DFT results

TaAs(1 0 0) in #109 (8.7 Å thick) was studied in TPSS (remark: doubtful: it includes the strain energy of another functional's geometry), where its γ_surf equals 2.43 J/m².
Within PBE+D3(BJ), a neutral Se-on-S antisite (next to 3 Nb) in WNbS₂Se₂ in #156 (calculated in a cell of 24 atoms) is found to have a mean density of states in a window of roughly ±0.4 eV centred on E_F of 0.378 states/eV per atom.
Within PET-OMat-S (machine-learned potential), neutral H in an interstitial position in ordered Ga₀.₅Al₀.₅N in #156 (pure-element reservoirs, 36-atom supercell) is found to have a ΔE_f of 1.80 eV.
Within PBEsol, In₂GaAs₃(0 1 0) in #9 (19.0 Å thick) is found to have an average nearest-neighbour interatomic distance of 2.508 Å, a film thickness measured between the outermost atomic centers of 17.50 Å and a min. internuclear distance of 2.419 Å.
Within r2SCAN, Sc₂InN₃(101̄0) in #164 (11.2 Å thick) is found to have a calculated direct band gap of 0.532 eV.
The (11-20) surface of CdZnS2 in P3m1 (8.0 Å film) was studied in HSE06@PBE, where its calculated electronic band gap equals 3.07 eV.
Ni substituting for Co in IrCoCu2Al4 in Cmm2 (1 in 4) was studied in PBE, where its mean density of states in a window of roughly ±0.4 eV centred on E_F equals 0.175 states/eV per atom.
K substituting for Ag in AgAuF4 in Fmmm (1 in 4) was studied in r2SCAN, where its energy of substitution equals -3.96 eV.
A neutral Ti-on-Hf antisite in HfTiCO in #160 (calculated in a cell of 28 atoms) was studied in PBE, where its mean density of states in a window of roughly ±0.4 eV centred on E_F equals 0.381 states/eV per atom.
A neutral Ta vacancy defect (site 1 of 2) in LaYTa₂O₈ in #3 (calculated in a cell of 24 atoms) was studied in PBE (remark: doubtful), where its total spin moment per cell equals 3.021 μB and its largest on-site spin moment equals 0.912 μB.
A neutral N vacancy (site 2 of 4) in Hf2Zr3CN4 in Cm (30-atom cell) was studied in r2SCAN, where its mean density of states in a window of roughly ±0.4 eV centred on E_F equals 0.286 states/eV per atom.
TiNbC in #156 was studied in PET-OMAD-S (machine-learned potential) (remark: without LO-TO splitting), where its ω_max(Γ) equals 630 cm⁻¹.
Within PBEsol, ordered HfMo₀.₅W₀.₅O₅ in #8 is found to have a directionally averaged hole effective mass (harmonic mean) of 2.019 mₑ and a maximum phonon frequency at Γ (simulation cell) of 975.7 cm⁻¹.
TiRuO₃ in #161 was studied in r2SCAN, where its average volume per atom equals 10.3 Å^3/atom.
CsRb₂Sn₃I₉ in #164 was studied in PBE+D3, where its calculated electronic band gap equals 0.44 eV.
hcp Al was studied in PBE, where its mean density of states in a window of roughly ±0.2 eV centred on E_F equals 0.430 states/eV per atom.
Within WC, FeSb₂(0 1 0) in #58 (6.5 Å thick) is found to have a work function Φ of 4.62 eV.
A 2D sheet of TiSSe in #156 (1-layer-thick film) was studied in SevenNet-0 (machine-learned potential) (remark: doubtful: it includes the strain energy of another functional's geometry), where its E_form equals -1.22 eV atom⁻¹.
Within EAM (force field), TiW₂(0001) in #164 (16.5 Å thick) is found to have a γ_surf of 2.79 J/m².
Within PBEsol, the (010) surface of HfTiSi2 in Pmn21 (6.6 Å film) is found to have a work function Φ of 2.94 eV.
Sn₃PbF₈ in #221 was studied in PET-MAD-S 1.6 (machine-learned potential), where its Θ_D (elastic) equals 251.6 K.
InScO₃(112̄0) in #161 (10.8 Å thick) was studied in r2SCAN (remark: doubtful: it includes the strain energy of another functional's geometry), where its γ_surf equals 1.56 J/m².
A neutral N vacancy in Ti2CN in P4/mmm (32-atom cell, from the pure elements) was studied in LDA (remark: doubtful: it includes the strain energy of another functional's geometry), where its ΔE_f equals 3.36 eV.
Measurements on undoped SiC (4H, P63mc) find a band gap of 3.26 eV (300 K). Al substituting for Si (site 2 of 2) in 4H-SiC in P63mc (1 in 16) was studied in SCAN, where its calculated widest band gap in the vicinity of the Fermi level equals 2.383 eV and its calculated gap between the highest occupied and lowest unoccupied levels equals 0.000 eV.
Experimentally, GaTe (C2/m) has a band gap of 1.67 eV (nanostructure, 4 layers, room-temperature photoluminescence peak). Within HSE06@PBE, a 2D sheet of GaTe in #160 (2-layer stack) is found to have a calculated electronic band gap of 1.38 eV.
Within optB88-vdW, GaAlNAs(112̄0) in #156 (3.6 Å thick) is found to have a VBM depth below vacuum of 5.64 eV.
TaNb₂C₃(0 0 1) in #139 (6.7 Å thick) was studied in r2SCAN (remark: doubtful: it includes the strain energy of another functional's geometry), where its γ_surf equals 1.54 J/m².
The (0001) surface of hexagonal La2O3 in P-3m1 (12.1 Å film) was studied in PBE (remark: doubtful: it includes the strain energy of another functional's geometry), where its γ_surf equals 0.59 J/m².
ordered Ge₀.₂Si₀.₈ in #12 was studied in LDA (remark: doubtful: it includes the strain energy of another functional's geometry), where its E_form equals 0.03 eV atom⁻¹.
GeSi₂N₄ in #11 was studied in HSE06@PBE, where its calculated electronic band gap equals 5.21 eV.
Within PBEsol, the (110) surface of CoPt3Ni2 in P4/mmm (5.7 Å film) is found to have a γ_surf of 2.51 J/m².
Substitutional I on the Te site (next to 3 Cd and 1 Mn) in Cd₃MnTe₄ in #25 (1/16 substitution) was studied in r2SCAN, where its energy of substitution equals 1.07 eV.